{"formula": "BOBr", "sg": "P63/m", "xc": "r2SCAN meta-GGA", "V/N [Å3/atom]": 22}
{"formula": "strontium aluminate", "sg": "P6322", "xc": "r2SCAN meta-GGA", "V/N [Å3/atom]": 14, "measured": "SrAl2O4 (P21): volume = 13.71 Å³/atom (diffraction)"}
{"formula": "HgSiO3", "sg": "Pnma", "xc": "r2SCAN meta-GGA", "V/N [Å3/atom]": 15}
{"formula": "(H3O)H3PO4(H2PO4)", "sg": "P1", "case": "spin polarization neglected", "xc": "r2SCAN+rVV10", "V/N [Å3/atom]": 10}
{"formula": "As4Te2S3", "sg": "P21/m", "xc": "r2SCAN+D4", "V/N [Å3/atom]": 29}
{"formula": "MgCrAs", "sg": "P4/nmm", "xc": "r2SCAN meta-GGA", "V/N [Å3/atom]": 20}
{"formula": "AcSCl", "sg": "R-3m", "xc": "r2SCAN meta-GGA", "V/N [Å3/atom]": 30}
{"formula": "Mn2O3", "sg": "R-3", "xc": "r2SCAN+U", "V/N [Å3/atom]": 10, "measured": "Mn2O3 (Ia-3): volume = 10.44 Å³/atom (diffraction)"}
{"formula": "CrVO3F", "sg": "P21", "xc": "r2SCAN+U", "V/N [Å3/atom]": 10}
{"formula": "KSiB3", "sg": "Cm", "xc": "r2SCAN+rVV10", "V/N [Å3/atom]": 13}
{"formula": "Ra5SbSe4", "sg": "C2/m", "xc": "r2SCAN meta-GGA", "V/N [Å3/atom]": 42}
{"formula": "LaMnC", "sg": "P4/nmm", "xc": "r2SCAN meta-GGA", "V/N [Å3/atom]": 18}
{"formula": "KMnO2", "sg": "Pmmn", "xc": "HSE06 hybrid DFT", "V/N [Å3/atom]": 13}
{"formula": "Mg3ZnS4", "sg": "P2/m", "xc": "r2SCANh", "V/N [Å3/atom]": 18}
{"formula": "Ni6GaSn", "sg": "P-6m2", "xc": "r2SCAN+rVV10", "V/N [Å3/atom]": 12}
{"formula": "palmierite (potassium lead sulfate)", "xc": "HSE06 hybrid DFT", "V/N [Å3/atom]": 14, "measured": "volume = 14.00 Å³/atom (diffraction)"}